DFT-r2SCAN gives Mg19BeSe20 (P3m1) (gap: G0W0, wavelength: 589, thickness: 500) a calculated Kane parameter Ep for the transition across the lowest direct bandgap of 0.06 eV.
the Boltzmann equation for a metal (on r2SCAN's electron-phonon coupling, with PBEsol's spin-orbit correction) gives Hf2ZnGe2As2 (P-4m2) (spin-orbit: if heavy) a r2SCAN electron-phonon resistivity at 300 K, SOC-corrected where applicable of 22.95 micro-ohm cm, a phonon-limited resistivity at 300 K along the most conductive direction (r2SCAN, with any spin-orbit correction) of 16.51 micro-ohm cm, a maximum-to-minimum directional resistivity ratio from r2SCAN with any spin-orbit coupling correction of 6.32, an electron mean free path λ at 300 K (r2SCAN, with any SOC correction) of 15.9 nm, a τ_Drude(300 K) of 20.2 fs and a 300 K resistivity of 8-nm-wide square nanowires from r2SCAN, corrected for spin-orbit interaction where applicable of 51.3 micro-ohm cm.
When LaGaO3 (orthorhombic perovskite, Pnma) is measured, the band gap is 4.4 eV. DFT-r2SCAN predicts that LaGaO3 (lanthanum gallium oxide) (Pm-3m) has a calculated bandgap of 3.9 eV.
Experiment gives Lu2Si2O7 (C2/m) a thermal conductivity of 8.7 W/(m K) (polycrystal, 295 K, steady-state thermoreflectance). DFT-HSE06 gives thortveitite-type Lu2Si2O7 (temperature: 300) a HSE06 BTE lattice thermal conductivity κL in the best-conducting direction at 300 K of 11.51 W/(m·K), a directionally averaged lattice thermal conductivity κL of the isotopically pure crystal at 300 K from the HSE06 phonon BTE of 9.62 W/(m·K), a fraction of the scattering of heat-carrying phonons arising from four-phonon (4ph) processes in an HSE06 Boltzmann transport calculation at 300 K of 11.4 %, a MFP below which phonons contribute 50% of κ_lat at 300 K (HSE06, BTE) of 70.4 nm, a lattice thermal conductivity along the a axis at 300 K from the Boltzmann transport equation with HSE06 of 11.02 W/(m·K) and a BTE-calculated LTC along the b axis at 300 K using HSE06 of 7.73 W/(m·K).
Boltzmann equation in the hybrid HSE06 gives Al5C3N (P63/mmc) a ratio of coherences' conductivity κC to total lattice thermal conductivity at 300 K (Boltzmann equation, HSE06) of 3.84 %, a ratio of κL along the most conductive direction to that along the least conductive at 300 K (Boltzmann transport, HSE06) of 1.10, a κL along the lowest-κ direction at 300 K (HSE06, BTE) of 16.36 W/(m·K), a phonon ⟨Γ/ω⟩ at 300 K (HSE06, BTE) of 2.08 %, a direction-averaged lattice thermal conductivity κ_lat at 300 K from the HSE06 phonon BTE of 17.41 W/(m·K) and an orientation-averaged phonon thermal conductivity at 300 K for a crystallite size of 20 nm, calculated with the HSE06 hybrid functional of 7.5 W/(m·K).
Meep, on r2SCAN with the gap of HSE06 gives NbSi2N4 (P63/mmc) a polarization extinction ratio (PER) of the wire grid at 248 nm of 18.0 dB and a TM transmittance of the wire-grid polarizer at 248 nm of 56 %.
DFT-HSE06 gives Sm3RhO7 (samarium rhodium oxide) (Cmcm) (remark: 4f levels left out) a calculated bandgap of 0.9 eV.
As measured, BiFeO3 (perovskite) has a saturation moment per atom of 0.01 μB (in a saturating field, 5 K, weak ferromagnetism of canted antiferromagnet, epitaxial film, SQUID magnetometry). DFT-HSE06 gives BiFeO3 (bismuth iron oxide) (Cc) a net magnetization of 0.0 μB per atom.